We ran PBEsol on NbAuMg in P63/mmc and found that its density of states within about 0.2 eV of the Fermi level is 0.834 states/eV per atom, its shear modulus (Hill average) is 38.51 GPa, its Young's modulus (Hill average) is 105.2 GPa, its elastic constant C11 is 196.1 GPa, its elastic constant C12 is 106.4 GPa and its elastic constant C13 is 78.09 GPa.
We ran GW (G₀W₀@r2SCAN) on SnBr2 in Pnma (uniaxial strain ∥ [001]: -1.5%) and found that its theoretical band gap is 3.57 eV. In experiments on unstrained SnBr2 (Pnma), the band gap is 3.5 eV (single crystal, 300 K, optical absorption).
When SbNiH6 in R-3 (at 3 GPa) is calculated with PBEsol, the density of states within about 0.2 eV of the Fermi level is 0.195 states/eV per atom.
We ran PBEsol on Mg2V2O7 in P-1 (+3% (001) biaxial strain, out-of-plane dimension fixed) (remark: doubtful) and found that its electron effective mass is 3.91 m_e.
When Cs2Sn2O5 in C2/m is calculated with MACE-MPA-0 (machine-learned potential), the bulk modulus is 46 GPa.
When RbReO4 in I41/a (+3% biaxial strain in the (100) plane, other dimensions held) is calculated with PBEsol (remark: without LO-TO splitting), the highest zone-center phonon is 976 cm-1.
We ran PBEsol on MgIn2S3 in P-3m1 and found that its bulk modulus is 68 GPa.
When Ba2CdN2 in I4/mmm is calculated with r²SCAN, the theoretical smallest direct gap is 0.665 eV.